aleksite (PbBi2S2Te2): calculated and measured properties

Lattice constant a: calculated: rVV10 4.317 Å | experiment: 4.23 Å (21-layer polytype)
Lattice constant c: calculated: rVV10 40.67 Å | experiment: 39.83 Å (21-layer polytype)